Within r2SCAN, the magnesium lead arsenide MgPbAs2 (space group No. 156) is found to have a DOS within ~0.2 eV of EF of 0.099 states/eV per atom.
WMoSe3Te (space group P3m1) was studied in GLLB-SC, where its conduction-band effective mass equals 0.72 m_e.
Within PBE, the cobalt nickel silicide CoNiSi4 (space group No. 166) (+2% biaxial strain in the (10-10) plane) is found to have a DOS within ~0.4 eV of EF of 0.218 states/eV per atom.
Within r2SCAN+rVV10, NbMoCo6 intermetallic (space group No. 187) (-3.6% uniaxial strain along [11-20]) is found to have a DOS within ~0.2 eV of EF of 0.527 states/eV per atom, a spin polarization near the Fermi level of -23.92 % and a largest local spin magnetic moment μ_spin of 0.913 μ_B.
the hafnium zirconium chloride HfZrCl8 (space group No. 3) was studied in MACE-MPA-0+D3(BJ) (machine-learned potential), where its shear modulus (VRH average) equals 7.37 GPa and its Hill Young's modulus EH equals 18.71 GPa.
Zr2VMo3 intermetallic (space group No. 194) was studied in PBE, where its total magnetic moment per atom equals 0.00 μB per atom.
Within AM05, MnGeO3 (space group No. 148) (on the lattice of MnSnO3) is found to have a conduction-band effective mass of 0.23 m_e.
Within PBE+rVV10L, Ge2SbGaTe5 (space group No. 156) (+1% biaxial strain in the (0001) plane) is found to have a mean atomic volume of 28.6 A^3/atom.
Within PBEsol, HfWSe5 (space group Pmn21) (at 2.5 GPa) is found to have a mean atomic volume of 28.7 A^3/atom.
purple plague (AuAl2) (space group Fm-3m) (+1.5% uniaxial strain along [001], other dimensions held) was studied in PBEsol (remark: without LO-TO splitting), where its maximum zone-center phonon frequency (no LO-TO splitting) equals 261 1/cm.
the yttrium hafnium titanium oxide Y2HfTiO7 (space group No. 8) was studied in HSE03, where its calculated lowest direct band-gap energy E_dir equals 5.756 eV.
AgIrCo2 intermetallic (space group No. 123) was studied in PBEsol, where its lowest optical phonon frequency at Γ (imaginary shown as negative) equals 105.8 1/cm.
Within PBE, TaMoN2 (space group P-6m2) is found to have a mean atomic volume of 10.6 A^3/atom.
Within LDA, the cadmium zinc telluride CdZnTe2 (space group No. 156) (-3% biaxial strain in the (0001) plane) is found to have a lowest optical phonon frequency at Γ (imaginary shown as negative) of 31.77 1/cm.
the tungsten molybdenum oxide WMoO4 (space group No. 8) (at 2 GPa) was studied in LDA, where its calculated lowest direct band-gap energy E_dir equals 1.296 eV.
Within r2SCAN, B1 TaC is found to have a mean atomic volume of 11.1 A^3/atom. In the lab, it shows a volume of 11.04 Å³/atom (diffraction).
Within LDA, the tin lead silicide SnPbSi6 (space group No. 160) is found to have a shear modulus (VRH average) of 48.07 GPa, a Hill Young's modulus EH of 119.3 GPa, a single-crystal elastic constant C11 of 148.3 GPa, a single-crystal elastic constant C12 of 47.03 GPa, a single-crystal elastic constant C13 of 37.11 GPa and a single-crystal elastic constant C33 of 151.6 GPa.
the lanthanum lutetium aluminum oxide La2LuAl3O9 (space group No. 65) (at 6 GPa) was studied in r2SCAN, where its largest Al–ligand distance in the first coordination shell equals 1.877 Å and its dilatation ΔV/V equals -2.582 %.
the titanium niobium vanadium silicide Ti2NbVSi4 (space group No. 47) was studied in PET-OMAD-S (machine-learned potential), where its lowest optical phonon frequency at Γ (imaginary shown as negative) equals -42.15 1/cm.
Within PBEsol, a nanosheet of platinum selenide PtSe2 is found to have an electron affinity of 4.35 eV.
SrBaHf2O6 (space group P4/mmm) was studied in PBE, where its conduction-band effective mass equals 0.49 m_e.
Within SevenNet-l3i5 (machine-learned potential), cubic ZrN (-1.6% uniaxial strain along [110]) (remark: without LO-TO splitting) is found to have a maximum zone-center phonon frequency (no LO-TO splitting) of 468 1/cm.
VMn2AlO6 (space group R3) was studied in HSE06 (remark: not the ground state), where its total magnetic moment per atom equals 1.00 μB per atom.
Within PET-MAD-S 1.6+D3(BJ) (machine-learned potential), In3GaSe3S (space group No. 156) is found to have a single-crystal elastic constant C44 of 10.03 GPa and a Poisson's ratio (Hill) of 0.268.